| Formula | Space group | Functional | Average volume per atom [Å³/atom] | measured |
|---|---|---|---|---|
| ZrMn2N4 | Fd-3m | r2SCAN meta-GGA | 10.9 | - |
| PbTlPS4 | Pnma | r2SCAN+rVV10 | 25.0 | volume 25.05 Å³/atom (293 K, diffraction) |
| Rh5La2Te3 | P-4m2 | r2SCAN meta-GGA | 21.1 | - |
| CrCsF3 | P4/mmm | r2SCAN+U | 16.1 | - |